DFT (r2SCAN) predicts that LiN3 (space group C2/m) has a volume of 10.7 Å³/atom.

In the lab, NaClO3 (P21/c) shows a volume of 14.67 Å³/atom (diffraction). DFT (r2SCAN) gives NaClO3 (space group R3) a volume of 14.3 Å³/atom.

DFT (PBEsol) predicts that Sc2ZrS4 (space group Cmmm) has a volume of 19.0 Å³/atom.

Experimentally, CaTiN2 (Pmmn) has a volume of 13.41 Å³/atom (293 K, diffraction). DFT (r2SCAN) predicts that CaTiN2 (space group P4/nmm) has a volume of 13.4 Å³/atom.

When LaAg2Si2 (I4/mmm) is measured, the volume is 19.63 Å³/atom (diffraction). DFT (r2SCAN) gives LaAg2Si2 (space group I4/mmm) a volume of 19.8 Å³/atom.

DFT (r2SCAN) gives Li2InGe (space group Fm-3m) a volume of 17.1 Å³/atom.

r2SCAN+rVV10 predicts that Cu2HgF8 (space group I422) has a volume of 12.9 Å³/atom.

DFT (r2SCAN) predicts that KB6 (space group Pm-3m) has a volume of 10.7 Å³/atom.

r2SCAN+rVV10 predicts that K2LuSbSe4 (space group P2/m) has a volume of 28.1 Å³/atom.

DFT (r2SCAN) predicts that RbPb4CuTe5 (space group I-4) has a volume of 34.5 Å³/atom.

DFT (r2SCAN) gives MgPt2Al (space group P4/mmm) a volume of 15.0 Å³/atom.

DFT (r2SCAN) predicts that ordered Ba0.75Sr0.25 (space group Pm-3m) has a volume of 65.0 Å³/atom.

Experiment gives BaCu2S2 (Pnma) a volume of 19.51 Å³/atom (diffraction). DFT (r2SCAN) gives alpha-BaCu2S2 a volume of 19.2 Å³/atom.

r2SCAN+rVV10 predicts that CuIn5Te8 (space group P-42m) has a volume of 34.1 Å³/atom.

r2SCAN+rVV10 predicts that TlNb3Te3 (space group P63/m) has a volume of 27.3 Å³/atom.

DFT (r2SCAN) gives Na2CaHg (space group P4mm) a volume of 32.0 Å³/atom.

rev-vdW-DF2 gives NaSiO (space group P-3m1) a volume of 15.6 Å³/atom.

DFT (r2SCAN) gives NaMn2As2 (space group I4/mmm) a volume of 19.9 Å³/atom.

In the lab, Hg6Si2O7 (C2/m) shows a volume of 16.74 Å³/atom (diffraction). DFT (r2SCAN) predicts that edgarbaileyite (Hg6Si2O7) has a volume of 17.1 Å³/atom.

DFT (r2SCAN) predicts that Ba2HfO4 (space group I4/mmm) has a volume of 16.7 Å³/atom.

DFT (r2SCAN) predicts that ZrMo5Tc6 (space group P4/mmm) has a volume of 15.4 Å³/atom.

DFT (r2SCAN) predicts that Tc4Fe2GeSb (space group R-3m) has a volume of 14.2 Å³/atom.

Measurements on Na3BO3 (P21/c) find a volume of 12.18 Å³/atom (diffraction). DFT (r2SCAN) gives Na3BO3 (space group Imm2) a volume of 12.3 Å³/atom.

DFT (r2SCAN) predicts that CaNiAsH2 (space group Immm) has a volume of 12.4 Å³/atom.

When CuCrO2 (R-3m) is measured, the volume is 10.91 Å³/atom (diffraction). r2SCAN+U predicts that CuCrO2 (space group Pnma) has a volume of 10.3 Å³/atom.

DFT (r2SCAN) gives ZrPtP (space group P-6m2) a volume of 17.0 Å³/atom.

DFT (PBEsol) gives Pa7Fe (space group Cmcm) a volume of 22.2 Å³/atom.

rev-vdW-DF2 predicts that Lu2O2IBr (space group P4/nmm) has a volume of 21.2 Å³/atom.

When CsNbB2O6 (Pmn21) is measured, the volume is 14.58 Å³/atom (diffraction). r2SCAN+rVV10 predicts that CsNbB2O6 (space group Pmn21) has a volume of 14.5 Å³/atom.

hybrid DFT (HSE06) gives ScHfAsS2 (space group Fddd) a volume of 21.9 Å³/atom.

r2SCAN+rVV10 gives ThZnGa (space group Immm) a volume of 21.8 Å³/atom.

DFT (r2SCAN) gives ordered SrMg1.5Hg2.5 (space group P4/mbm) a volume of 25.0 Å³/atom.